First-principles data

## HfMoTeSe3 (P-3m1), temperature: 300, bands: hse06, doping: 20
Boltzmann transport with scattering in proportion to the density of states (r2SCAN's bands fitted to HSE06's, with spin-orbit coupling) results
Seebeck coefficient at 300 K and an electron concentration of 10²⁰ cm⁻³ with a scattering rate proportional to the density of states: -117 μV K⁻¹
Seebeck coefficient at 300 K and a hole concentration of 10²⁰ cm⁻³ (scattering rate proportional to the DOS): 67 μV K⁻¹

## Mg3N2 (P63/mmc)
r2SCAN meta-GGA results
bulk modulus: 117 GPa

## NbSbO<sub>4</sub> (Pna2<sub>1</sub>)
r2SCAN+rVV10 results
cell volume per atom: 13 Å3/atom
lab value: volume 13.47 Å³/atom (diffraction)

## Sr<sub>14</sub>Ge<sub>11</sub>N<sub>6</sub> (Pmmn)
r2SCAN+rVV10 results
bulk modulus: 52 GPa

## BaSr3In5Ga3Ge15 (R3)
r2SCAN+rVV10 results
D<sub>calc</sub>: 5.61 g/cm^3
formation energy with respect to competing phases: 39 meV per atom
cohesive energy (E<sub>coh</sub>): 3.67 eV per atom

## VTc2Si (P4/mmm), spin-orbit: if heavy
linear response in r2SCAN results
r2SCAN electron-phonon coupling constant λ including any spin-orbit correction: 0.49

## Zr<sub>6</sub>N<sub>5</sub> (I4/mmm)
r2SCAN meta-GGA results
enthalpy of formation: -1.8 eV per atom

## Mo<sub>2</sub>O (I4<sub>1</sub>/amd), (105) facet
r2SCAN meta-GGA results
surface energy γ: 2.0 J/m^2

## LiGaGe<sub>2</sub>Si<sub>5</sub>As<sub>2</sub> (P1)
r2SCAN+rVV10 results
cell volume per atom: 21 Å3/atom

## Li<sub>2</sub>HfWN<sub>4</sub> (Pc)
HSE06 hybrid DFT results
calculated band gap: 2.8 eV

## Mn<sub>2</sub>NSe (Cmcm), double counting: fixed, bands: r2scan, kelvin: 600, wavelength: 5000
r2SCAN+DMFT at 600 K with no U on the anions and a fixed double counting, paramagnetic, from the conductivity under 0.5 eV results
DMFT plasma frequency from the optical conductivity below 0.5 eV: 2.34 eV

## Ba3TeO6 (I41/a)
r2SCAN+rVV10 results
shear modulus: 45 GPa
Young's modulus E: 117 GPa

## Sc<sub>7</sub>Ge<sub>2</sub>N<sub>10</sub> (P-3m1)
r2SCAN meta-GGA results
shear modulus: 97 GPa
Young's modulus E: 237 GPa

## Ba2CaSb2 (Pnma)
r2SCAN+rVV10 results
shear modulus: 18 GPa
Young's modulus E: 44 GPa

## TaOF<sub>3</sub> (Immm)
r2SCAN+rVV10 results
cell volume per atom: 13 Å3/atom

## Fe3Al4Ti9N16 (P3m1), (0001) surface
r2SCAN meta-GGA results
surface energy γ: 1.6 J/m^2

## TiTaTc<sub>2</sub> (Fm-3m), spin-orbit: if heavy
the Boltzmann equation for a metal (on r2SCAN's electron-phonon coupling, with PBEsol's spin-orbit correction) results
ρ<sub>ph</sub>(300 K) from r2SCAN with any SOC correction: 9.98 μΩ·cm
electrical resistivity due to phonon scattering at 300 K in the direction of highest conductivity (r²SCAN plus any spin-orbit coupling correction): 9.98 μΩ·cm
ratio of worst-direction to best-direction resistivity in r2SCAN, after any SOC correction: 1.00
electron λ<sub>mfp</sub> (300 K, r2SCAN, any SOC correction applied): 9.8 nm
Drude momentum relaxation time of electrons at 300 K in r2SCAN, with any spin-orbit coupling correction included: 12.6 fs
r2SCAN square-wire resistivity ρ (w = 8 nm, T = 300 K, any SOC correction included): 20.8 μΩ·cm

## Cs<sub>2</sub>MoSiN<sub>4</sub> (F-43m)
HSE06 hybrid DFT results
cell volume per atom: 18 Å3/atom

## LuOBr (P4/nmm), temperature: 300
Boltzmann equation in PET-MAD, on a structure that the potential relaxed and DFT didn't results
relative weight of the Wigner coherence term in κ<sub>lat</sub> at 300 K (BTE with an ML interatomic potential): 2.00 %
relative weight of the four-phonon channel in the scattering of phonons that carry heat, from MLIP-based Boltzmann transport at 300 K: 11.0 %
MFP below which phonons contribute 50% of κ<sub>lat</sub> at 300 K (ML potential, BTE): 13.2 nm
lattice thermal conductivity along the a axis at 300 K from the Boltzmann transport equation with a machine learning interatomic potential: 8.67 W/m·K
MLIP-BTE κ<sub>l</sub> ∥ b at 300 K: 8.67 W/m·K
κ<sub>ph</sub> ∥ c (300 K, BTE, ML potential): 0.51 W/m·K

## Y<sub>5</sub>RhAu<sub>9</sub> (Cm)
r2SCAN meta-GGA results
shear modulus: 37 GPa
Young's modulus E: 101 GPa

## CaTiTeO<sub>6</sub> (P312)
HSE06 hybrid DFT results
cell volume per atom: 13 Å3/atom

## Nd3AlS6 (Cmc21)
HSEsol, of the electrons alone, at long wavelengths results
birefringence δ: 0.049
real part of the refractive index: 2.372

## NaBiFeTaO6 (R3)
r2SCAN+U results
largest atomic magnetic moment: 3.97 μB
volume magnetization μ<sub>0M</sub>: 0.00 T
min(E<sub>non</sub>-FM) − E<sub>FM</sub>: -15 meV per magnetic atom

## Ba<sub>6</sub>Zn<sub>2</sub>Ga (Fmmm)
r2SCAN meta-GGA results
phonon-limited resistivity along the most conductive direction at 300 K: 43.83 μΩ·cm

## Ca<sub>3</sub>PbTe<sub>4</sub> (Pm-3m), gap: G0W0, wavelength: 248, period: 100, width: 30, height: 150
r2SCAN+rVV10 with the gap of G0W0 from r2SCAN, with independent particles results
248 nm refractive index (RI) of the film: 2.76
thin-film extinction coefficient (k) at λ = 248 nm: 1.84

## ScZr<sub>2</sub>B<sub>4</sub>C (R-3m)
r2SCAN meta-GGA results
intrinsic resistivity at 300 K: 11 μΩ·cm

## K4AgAu (I422), (112) surface
GGA-PBEsol results
electron work function: 2.2 eV

## BPH<sub>4</sub> (P2<sub>1</sub>2<sub>1</sub>2<sub>1</sub>)
r2SCAN+rVV10 results
cell volume per atom: 11 Å3/atom

## Sn<sub>20</sub>Te<sub>9</sub>S<sub>30</sub>Cl<sub>20</sub> (P1)
r2SCAN+rVV10 results
cell volume per atom: 28 Å3/atom

## Po<sub>2</sub>Te (P3<sub>1</sub>12)
optB86b-vdW results
enthalpy of formation: 0.0 eV per atom

## BaZnI<sub>4</sub> (P2<sub>1</sub>/c)
HSE06 hybrid DFT results
calculated minimum direct energy gap: 4.02 eV

## Rb<sub>2</sub>SnTe<sub>4</sub> (C2/m)
DD-RSH-CAM with spin-orbit coupling results
calculated DD-RSH-CAM E<sub>g</sub>(min. direct) − E<sub>g</sub>(fundamental): 0.05 eV